Computed values

MnCoNiCd (F-43m); r²SCAN; formation energy per atom: 0.06 eV atom⁻¹
Cd2Be3STe4 (R3m); HSE06; calculated energy gap: 1.38 eV
CaTeF6 (Fm-3m); PBEsol; formation energy per atom: -2.79 eV atom⁻¹
VZn7 (Fm-3m); HSE06 (remark: doubtful: it includes the strain energy of another functional's geometry); formation energy per atom: 0.01 eV atom⁻¹
RhNiCu2 (Fm-3m); HSE06; magnetic moment: 0.38 μB/atom
Cd2HgSe3 (Cc), +1.5% biaxial strain in the (001) plane; r²SCAN; calculated min. direct gap: 0.359 eV
Y3PdAl5 (P-62m); HISS+SOC; calculated energy gap: 0.00 eV
Mg2HfGeSe6 (R3); HSE06; volume per atom: 23.4 Å3/atom
Hf3SnO8 (I-42m), +1.2% biaxial strain in the (001) plane; r2SCAN+D3(BJ)-ATM; volume per atom: 11.3 Å3/atom
NiPd3In8 (Pm-3m); MACE-MPA-0 (machine-learned potential); volume per atom: 22.0 Å3/atom
tungsten triselenide (Pm-3m), +2.4% biaxial strain in the (001) plane, other dimensions held; r²SCAN (remark: doubtful); lowest optical phonon frequency at Γ (imaginary shown as negative): -104.7 cm-1
BaSrBi2B2S8 (Cm); PET-MAD-S 1.6 (machine-learned potential); formation energy per atom: -1.12 eV atom⁻¹
MoTaS2Se2 (P-6m2); HSE06+D3(BJ); formation energy per atom: -1.02 eV atom⁻¹
Ga2NAs (R3m), at 12 GPa; HISS; electronic density of states near the Fermi level (within about 0.2 eV): 0.067 states/eV per atom
Zn4GaSn (Pmmm); r²SCAN; volume per atom: 17.2 Å3/atom
W2Rh3Zn (P4/mmm); HISS; calculated energy gap: 0.00 eV
InGaN2 (I-42d), -0.5% biaxial strain in the (001) plane; CHGNet 0.3.0 (machine-learned potential); energy relative to the unstrained structure: 0.326 meV atom⁻¹; mean in-plane normal stress in the tension-positive convention: -0.665 GPa
W2CrSi2C5 (P3m1); PBEsol; calculated energy gap: 0.00 eV
AgAu5Zn2 (I4/mmm); HISS; calculated energy gap: 0.00 eV
Ni2CuIn (P4/mmm); LDA; electronic density of states near the Fermi level (within about 0.2 eV): 0.315 states/eV per atom; Fermi velocity averaged over the Fermi surface: 4.686 10⁵ m/s; GH: 75.45 GPa; VRH Young's modulus: 199.4 GPa; elastic stiffness coefficient c11: 257.7 GPa; elastic stiffness coefficient c12: 136.0 GPa
Y2ScCuAg2O6 (C2); B1WC (remark: doubtful: it includes the strain energy of another functional's geometry); mixing enthalpy with respect to C2/m Y2ScCu3O6 and C2/m Y2ScAg3O6: 12.82 meV atom⁻¹
MoWC2 (P-1); optB86b-vdW (remark: doubtful: it includes the strain energy of another functional's geometry); formation energy per atom: 0.27 eV atom⁻¹
Hf3TaC (Pm-3m); LDA+SOC; calculated energy gap: 0.00 eV
TiCo3Zn2 (P4/mmm); HSEsol; lowest optical phonon frequency at Γ (imaginary shown as negative): 145.8 cm-1
MgCd2Zn2O5 (R3m); r²SCAN; hole effective mass (harmonic mean over directions): 0.586 m_0
AISe (R-3m); MACE-MPA-0 (machine-learned potential); volume per atom: 23.1 Å3/atom; vs experiment: AgInSe2 (I-42d): volume = 27.00 Å³/atom (diffraction)
TiPt3 (I4/mmm); rev-vdW-DF2; electronic density of states near the Fermi level (within about 0.2 eV): 0.626 states/eV per atom; Fermi velocity averaged over the Fermi surface: 3.227 10⁵ m/s
ZrAu2 (I4/mmm), on the lattice of NbAu2; MACE-MPA-0 (machine-learned potential) (remark: without LO-TO splitting); highest optical phonon frequency at Γ: 195 cm-1
BaSrZn2Sn2 (P-3m1); SG4; formation energy per atom: -0.54 eV atom⁻¹
ZrHfS3Te (P3m1), +1% biaxial strain in the (0001) plane, other dimensions held; rSCAN; electronic density of states near the Fermi level (within about 0.2 eV): 0.205 states/eV per atom
Sc2TeS (R3m), -2% biaxial strain in the (11-20) plane; vdW-DF (remark: doubtful: the average over energy may be far from the value at the Fermi level itself, and can even change the other way); electronic density of states near the Fermi level (within about 0.2 eV): 0.252 states/eV per atom
RbZnAs (P63/mmc); GAM (remark: doubtful: the gap is so narrow that the bands may be crossed or inverted); calculated min. direct gap: 0.055 eV